DFT results

Rb2SCl4 (I4/mmm) | MACE-MPA-0+D3(BJ) (machine-learned potential) | elastic stiffness coefficient c44 6.82 GPa | Poisson's ratio from the Hill-averaged bulk and shear moduli 0.255 | longitudinal sound speed in the polycrystalline material 3.264 km/s | transverse wave speed c_T in a polycrystalline solid 1.873 km/s | Debye temperature from elastic constants 193.0 K
Mn3GaVSe8 (R3m) | DFT-HSE06 (remark: doubtful) | magnetization M 0.5 μB per atom
Zr2N2O (C2/m), biaxial ε_∥ = +3%, (100) plane | DFT-PBEsol | ΔE vs. the undeformed cell 20.75 meV per atom | mean in-plane stress σ_∥ (positive = tensile) 7.998 GPa
NaScS2 (R-3m), [11-20] axis strained uniaxially by -1.5% | optPBE-vdW | average volume per atom 20 Å³ per atom
HfZr2PtAu2Al3 (Amm2), biaxial ε_∥ = -4.5%, (001) plane | DFT-PBEsol | 589 nm reflectivity 52.07 % | real refractive index (589 nm) 3.346 | extinction coefficient k at 589 nm 3.006 | real refractive index (193 nm) 1.726 | extinction coefficient k at 193 nm 2.179
CaFeOS (P21), same cell size and shape as CaFeOSe | DFT-r2SCAN | largest local spin magnetic moment μ_spin 3.421 μ_B
discandium carbide (Sc2C) (P-3m1), biaxial ε_∥ = -2.25%, (0001) plane | DFT-HSE06 | average volume per atom 17 Å³ per atom
tribromofluoromethane (CBr3F) (Pnma) | DFT (LDA) | calculated bandgap 3.1 eV
C6H4BCl3N2Se (C2/m), under an applied pressure of 1.5 GPa | DFT (LDA) (remark: doubtful) | conduction-band effective mass 2.67 m_0
Ti12FeCo3 (C2/m) | DFT-PBEsol | electronic DOS in a window of about ±0.4 eV centered on the Fermi energy 1.194 states/eV per atom
Mg6ZnAl (P4/mmm) | DFT-PBEsol | formation energy 0.0 eV/atom
V2Os (P-3m1) | DFT-PBEsol | formation energy -0.3 eV/atom
Mo2CoPtAl8 (R3), biaxial ε_∥ = -4.5%, (10-10) plane | LAK | electronic DOS in a window of about ±0.4 eV centered on the Fermi energy 0.312 states/eV per atom
VCrB4 (Pmma) | DFT-PBEsol | average volume per atom 8 Å³ per atom
O'3-NaNiO2 (C2/m) | DFT-PBEsol | electronic DOS in a window of about ±0.2 eV centered on the Fermi energy 0.251 states/eV per atom | ⟨v_F⟩ 1.375 10⁵ m/s | spin polarization near the Fermi level 87.05 % | largest local spin magnetic moment μ_spin 0.701 μ_B [measured: ordered moment 1 μB (monoclinic Jahn-Teller distorted layered structure, powder, for Ni, neutron diffraction)]
Cd2Ti2SnO8 (C2/m) | DFT-r2SCAN | direction-averaged hole mass m_h (harmonic mean) 1.433 m_0